| formula | symmetry | case | expt. | theory | remark | volume [Å³ per atom] |
|---|---|---|---|---|---|---|
| orthorhombic GaBPSb | I2₁2₁2₁ | - | - | HSE06 | - | 18.8 |
| wurtzite MgSe | P6₃mc | - | - | LDA | - | 25.3 |
| trigonal Ga₂InPSb₂ | P3m1 | P = 6 GPa | - | r2SCAN+SOC | - | 25.5 |
| trigonal Nb₃ZrC₂N₂ | P3m1 | - | - | HSE12+SOC | - | 11.3 |
| cubic PdTa₃ | Pm-3n | - | - | r2SCAN | - | 17.2 |
| rhombohedral PbZrCaSrO₆ | R3 | -0.8% [1-100] uniaxial strain | - | r2SCAN+rVV10 | - | 13.9 |
| SrSO4 | I41/amd | - | SrSO4 (Pnma): volume = 12.83 Å³/atom (diffraction) | LDA | - | 13.4 |
| orthorhombic Cu₂Pd₃Ge | Cmmm | - | - | PBEsol | - | 13.4 |
| rhombohedral Zn₂HgMgS₄ | R3m | +1.2% isotropic strain within the (0001) plane | - | r2SCAN | - | 22.2 |
| tetragonal Cd₄MgO₅ | I-4 | - | - | r2SCAN | - | 15.3 |
| trigonal TaHfVC₃ | P-3m1 | - | - | PET-OMAD-S (machine-learned potential) | - | 10.6 |
| trigonal Al₂InP₃ | P3m1 | P = 1 GPa | - | GFN1-xTB (tight binding) | - | 22.8 |
| MgBr2 | R-3m | - | - | r2SCAN+D3(BJ) | - | 26.6 |
| rhombohedral Sb | R-3m | - | volume = 30.20 Å³/atom (diffraction) | LDA | - | 29.8 |
| orthorhombic CdAuCsSe₂ | Cmme | -1.5% isotropic strain within the (001) plane | - | PBEsol | - | 29.5 |
| cubic ZnMg₃Te₄ | P-43m | +4.5% isotropic strain within the (111) plane | - | PBEsol | - | 33.6 |
| NaCu2Ag3Cl6 | C2 | - | - | GFN1-xTB (tight binding) | - | 24.5 |
| BaTiN2 | I-42d | - | - | r2SCAN+SOC | - | 17.0 |
| cubic Hf₃N₄ | - | +1.5% [110] uniaxial strain | unstrained Hf3N4 (I-43d): volume = 10.75 Å³/atom (diffraction) | PET-OMAD-S (machine-learned potential) | - | 10.5 |
| hexagonal AuPdO₂ | P6₃/mmc | - | - | AM05 | - | 14.1 |
| 3R-TaS₂ | - | -3% [0001] uniaxial strain | unstrained TaS2 (Fmm2): volume = 35.06 Å³/atom (diffraction) | optB88-vdW | - | 19.0 |
| rhombohedral WTa₃O₆ | R3 | - | - | HSE06 | - | 11.2 |
| Y3ScO6 | R-3 | - | - | LDA | - | 13.5 |
| orthorhombic AlZrB₄ | Pmma | m/n superlattice, m = 2, n = 2 | - | r2SCAN | - | 9.4 |
| trigonal ZnHgCd₄Se₆ | P3m1 | - | - | LDA | - | 26.7 |
| rhombohedral Zn₂KBO₃Br₂ | R32 | - | - | PBEsol | - | 22.1 |
| monoclinic AlZn₃ | C2/m | - | - | HSE06 | - | 15.7 |
| tetragonal PtS | P4₂/m | -3% [110] uniaxial strain | unstrained PtS (P42/mmc): volume = 18.36 Å³/atom (diffraction) | r2SCAN | - | 17.0 |
| hexagonal VZr₃Hf₂N₆ | P-62m | - | - | LDA | - | 10.9 |
| trigonal SnPb₅S₅Te | P3m1 | - | - | r2SCAN | - | 29.1 |
| tetragonal GaMn₂AgSe₄ | I-42m | - | - | PET-OMat-S+D3(BJ) (machine-learned potential) | not the ground state | 24.5 |
| Bi2S2Te | C2/m | - | - | optB86b-vdW | - | 28.8 |